Simulation summary

Q: What does GGA-PBE give for BAlP2 (P3m1)?
A: The hole mass (harmonic mean over directions) is 0.410 m_e.

In the lab, YSe (Fm-3m) shows a volume of 23.19 Å³/atom (diffraction).
Task: estimate the r²SCAN result for rock-salt YSe (Fm-3m).
Answer: volume 23.9 Å³ per atom

Task: estimate the GGA-PBEsol result for C2 Ta1 V1 (#187).
Answer: formation energy -0.37 eV per atom

Measurements on unstrained LaAlGe (I41md) find a volume of 23.23 Å³/atom (diffraction).
Q: What does PET-OMAD-S (machine-learned potential) give for LaAlGe (lanthanum aluminum germanide) (#109) ((001) plane strained biaxially by +3.6%)?
A: The volume is 24.0 Å³ per atom.

Q: What does GGA-PBEsol give for C1 Mo1 Ti1 (#156)?
A: The formation energy is -0.52 eV per atom.

Q: What does GGA-PBEsol give for C2 Hf1 Si1 (#156)?
A: The formation energy is -0.07 eV per atom.

Task: estimate the GGA-PBEsol result for As1 Br1 Ca2 (#166).
Answer: volume 27.4 Å³ per atom

Q: What does GGA-PBEsol give for ordered CdSe₀.₇₅S₀.₂₅ (#215)?
A: The volume is 27.3 Å³ per atom.

In the lab, RbBr (Fm-3m) shows a shear modulus of 6.46 GPa (rock salt, single crystal, 300 K, Hill average of measured single-crystal constants, ultrasonic pulse), a Young's modulus of 17 GPa (polycrystal, 298 K), a C11 of 32.57 GPa (single crystal, 260 K), a C12 of 4.8 GPa (NaCl type, single crystal, 298 K) and a C44 of 3.9 GPa (rock-salt, single crystal, 300 K).
Task: estimate the PET-OMAD-S (machine-learned potential) result for rock-salt rubidium bromide.
Answer: shear modulus (Hill average) 6.79 GPa, Young's modulus (Hill average) 17.24 GPa, elastic constant C11 31.12 GPa, elastic constant C12 3.10 GPa, elastic constant C44 3.99 GPa and highest zone-centre vibration of the computed cell 85.79 cm⁻¹

Q: What does GGA-PBEsol give for zinc-blende Si₀.₅Ge₀.₅ (#216)?
A: The bulk modulus is 81 GPa.

Q: What does WC give for Au2 In1 Pd1 (#156)?
A: The density of states within about 0.2 eV of the Fermi level is 0.359 states/eV per atom.

Task: estimate the GGA-PBEsol result for Al2GaN3 (I4/mmm).
Answer: static dielectric constant 24.3

As measured, BAs (F-43m) has a shear modulus of 128 GPa (cubic), a Young's modulus of 388 GPa (cubic, single crystal), a C11 of 285 GPa (cubic, single crystal, 298 K), a C12 of 79.5 GPa (cubic, single crystal, 298 K) and a C44 of 149 GPa (zinc blende, single crystal, 300 K, picosecond ultrasonics with literature bulk modulus).
Q: What does GGA-PBEsol give for cubic boron monoarsenide?
A: The shear modulus (Hill average) is 128.0 GPa, the Young's modulus (Hill average) is 294.7 GPa, the elastic constant C11 is 277.0 GPa, the elastic constant C12 is 72.88 GPa and the elastic constant C44 is 148.8 GPa.

Q: What does GGA-PBEsol give for MoVC (P3m1)?
A: The phonon-limited resistivity at 300 K is 11.0 μΩ cm.

Experiment gives unstrained SiO2 (P3221) a volume of 12.57 Å³/atom (diffraction).
Q: What does r²SCAN give for beta-cristobalite silicon dioxide (#122) ((001) plane strained biaxially by +3%)?
A: The volume is 15.8 Å³ per atom.

Task: estimate the GGA-PBEsol result for SrB₂ (strontium diboride) (#191).
Answer: resistivity times mean free path, ρλ (in the basal plane) 10.48 10⁻¹⁶ Ω m² and resistivity times mean free path, ρλ (along c) 14.72 10⁻¹⁶ Ω m²

Task: estimate the GGA-PBEsol result for HgZnSSe (P3m1).
Answer: lattice constant a 4.024 Å, lattice constant c 6.785 Å, density 6.581 g/cm³ and mean distance to the nearest neighbour 2.441 Å

Q: What does PET-OMAD-S (machine-learned potential) give for C1 Hf1 N1 Ta1 (#123)?
A: The shear modulus (Hill average) is 152.4 GPa, the Young's modulus (Hill average) is 385.2 GPa, the elastic constant C11 is 488.6 GPa, the elastic constant C12 is 245.3 GPa, the elastic constant C13 is 101.8 GPa and the elastic constant C33 is 576.7 GPa.

Task: estimate the GGA-PBE result for Au1 Cu2 In1 (#164).
Answer: density of states within about 0.2 eV of the Fermi level 0.320 states/eV per atom and mean Fermi velocity 9.192 10⁵ m/s

Experimentally, Hf (P63/mmc) has a volume of 22.38 Å³/atom (diffraction).
Q: What does r²SCAN give for face-centered cubic hafnium metal?
A: The volume is 22.6 Å³ per atom.

Task: estimate the PET-OMAD-S (machine-learned potential) result for L12 ScPd3 (Pm-3m) (remark: without LO-TO splitting).
Answer: highest zone-center phonon 211 cm⁻¹

As measured, unstrained SrSe (NaCl type, Fm-3m) has a band gap of 3.81 eV (single crystal, 2 K, indirect, X conduction band to Γ valence band).
Q: What does GGA-PBEsol give for rock-salt SrSe (Fm-3m) (+1.5% biaxial strain in the (001) plane)?
A: The calculated band gap is 2.05 eV.

Task: estimate the DFT-LDA result for Cu2InGaO4 (R-3m).
Answer: volume 12.1 Å³ per atom

Task: estimate the GGA-PBEsol result for ordered Mg₀.₅Zn₀.₅S₀.₅Se₀.₅ (#156) (P = 6 GPa).
Answer: change in volume -8.067 %